compound & symmetry & case & measured & functional & remark & result \\
\hline
hP12-tungsten diboride & - & - & bulk modulus = 349 GPa (powder, ultrasonic) & HSE06+D3 & - & bulk modulus 367 GPa \\
Cs$_2$Cd$_3$Te$_4$ & Ibam & on the r2SCAN+rVV10 structure & band gap = 2.45 eV (single crystal, direct, undoped) & G0W0@r2SCAN & - & calculated band gap 2.98 eV \\
potassium ferrite (KFeO$_2$) & Pbca & - & - & PBE+D3 & - & calculated band gap 1.69 eV \\
Ba$_3$Er$_2$P$_4$S$_{16}$ & Pbcn & - & - & r2SCAN0 & 4f levels left out & calculated least direct gap 4.42 eV \\
CaSi2B2O8 & Pnma & - & a = 8.038, b = 7.73, c = 8.752 Å (diffraction, on the paper's own axes) & revPBE+D3 & - & lattice constant a 8.011 Å; lattice constant b 7.782 Å; lattice constant c 8.808 Å \\
defect chalcopyrite zinc indium telluride & - & - & a = 6.122, c = 12.24 Å (defect chalcopyrite, 298 K) & revPBE+D3 & - & lattice constant a 6.095 Å; lattice constant c 12.172 Å \\
strontium bismuth niobate (SrBi$_2$Nb$_2$O$_9$) & Cmc2$_1$ & on the r2SCAN structure & band gap = 3.43 eV (orthorhombic) & evGW0 & - & calculated least direct gap 4.18 eV \\
hexagonal close-packed ruthenium & - & - & C33 = 624.2 GPa (hcp), C44 = 181 GPa, C66 = 187.5 GPa (hcp, 300 K) & RPBE & - & elastic constant C33 611 GPa; elastic constant C44 178 GPa; elastic constant C66 185 GPa \\
Tl$_6$SI$_4$ & P4/mnc & - & volume = 36.69 Å³/atom (293 K, diffraction) & OFR2 & - & volume 36.3 Å³ per atom \\
tungsten tetraboride (WB$_4$) & P6$_3$/mmc & - & WB4 (hexagonal hP10, P63/mmc): bulk modulus = 262.5 GPa (single crystal, 295 K, single-crystal X-ray diffraction under pressure to 54 GPa) & rVV10 & - & bulk modulus 290 GPa \\
rutile iron(II) fluoride & - & - & bulk modulus = 99.6 GPa (rutile, isothermal, ultrasonic) & r2SCAN+D3 & D3 may have made this false & bulk modulus 114 GPa \\
Cs$_2$KMnF$_6$ & Fm$\bar{3}$m & - & - & SCAN & - & isotropic shear modulus 19.3 GPa; isotropic Young's modulus 50.3 GPa; isotropic Poisson's ratio 0.300; elastic constant C11 76.8 GPa; elastic constant C12 24.6 GPa; elastic constant C13 24.6 GPa \\
ZnSb2O6 & P42/mnm & - & a = 4.67, c = 9.24 Å (ordoñezite) & HSE06 hybrid DFT & - & lattice constant a 4.683 Å; lattice constant c 9.265 Å \\
rhombohedral antimony & R$\bar{3}$m & - & C33 = 45 GPa (single crystal, 295 K), C44 = 39.3 GPa (single crystal, 295 K), C66 = 34.2 GPa (single crystal, ultrasonic pulse echo) & vdW-DF2 & - & elastic constant C33 14.9 GPa; elastic constant C44 10.6 GPa; elastic constant C66 19.9 GPa \\
SrCrO4 & P21/c & - & formation enthalpy = -1435 kJ/mol (monoclinic) & vdW-DF3-opt2 & - & formation energy -2.60 eV per atom \\
FeB-type hafnium monosilicide & - & - & a = 6.889, b = 3.772, c = 5.223 Å (diffraction, on the paper's own axes) & BLYP & - & lattice constant a 7.016 Å; lattice constant b 3.830 Å; lattice constant c 5.307 Å \\
BaTiSi3O9 & P-6c2 & - & - & r2SCAN+D3 & - & formation energy -3.23 eV per atom \\
Cu3SbSe4 & I-42m & - & formation enthalpy = -178.6 kJ/mol (298 K, EMF) & DFT (PBE) & - & formation energy -0.18 eV per atom \\
rock-salt vanadium nitride & - & - & Debye temperature = 420 K (calorimetric) & RPBE & - & longitudinal speed of sound 8.70 km/s; transverse speed of sound 4.88 km/s; Debye temperature 776 K \\
CeNi$_2$Al$_3$ & P6/mmm & - & - & revPBE+D3 & - & spin moment of Ce 0.00 μB \\
rock-salt barium selenide & - & - & - & PBE+D3 & - & isotropic shear modulus 22.4 GPa; isotropic Young's modulus 56.3 GPa; isotropic Poisson's ratio 0.260; elastic constant C11 92.4 GPa; elastic constant C12 12.4 GPa; elastic constant C13 12.4 GPa \\
rock-salt LiCl & Fm-3m & - & band gap = 9.4 eV & r2SCAN+D3 & - & calculated least direct gap 7.48 eV \\
PbVO$_3$Cl & Pnma & - & band gap = 2.25 eV (powder, diffuse reflectance) & revPBE & it relaxed far from the starting structure & calculated band gap 2.42 eV \\
Ta$_4$AlC$_3$ MAX phase & - & - & bulk modulus = 260 GPa & PET-OMat, Reuss's bound at 300 K, on a structure that the potential relaxed and DFT didn't & - & bulk modulus 224 GPa \\
EuBiW$_2$O$_9$ & Pnma & - & - & r2SCAN+D4 & - & calculated least direct gap 0.45 eV \\
zinc-blende gallium phosphide & F$\bar{4}$3m & on the r2SCAN structure & refractive index = 3.3 (at 650 nm) & r2SCAN with independent particles and HSE06's gap, at 589 nm & - & refractive index 3.24; birefringence 0.000 \\
triiron silicide (Fe$_3$Si) & Fm$\bar{3}$m & - & Debye temperature = 437 K (calorimetric) & revTPSS & - & longitudinal speed of sound 7.18 km/s; transverse speed of sound 3.91 km/s; Debye temperature 581 K \\
Bi12GeO20 & I23 & - & shear modulus = 32 GPa, Young's modulus = 82 GPa, Poisson's ratio = 0.28, C11 = 128 GPa (single crystal, 300 K), C12 = 30.5 GPa (single crystal, constant electric field) & r2SCANh & - & isotropic shear modulus 33.1 GPa; isotropic Young's modulus 84.7 GPa; isotropic Poisson's ratio 0.279; elastic constant C11 131 GPa; elastic constant C12 29.9 GPa; elastic constant C13 29.9 GPa \\
C16 Zr$_2$Ni & - & - & - & BLYP & - & spin moment of Ni 0.00 μB \\
Pb3O4 & P42/mbc & - & a = 8.815, c = 6.563 Å (tetragonal) & HSE06+D3 & - & lattice constant a 8.758 Å; lattice constant c 6.548 Å \\
green phase Gd211 & - & - & volume = 14.16 Å³/atom (diffraction) & HSE06+D3 & - & volume 13.7 Å³ per atom \\
hexagonal gallium nitride & - & - & band gap = 3.44 eV (hexagonal, 298 K) & B3LYP & - & calculated band gap 3.39 eV \\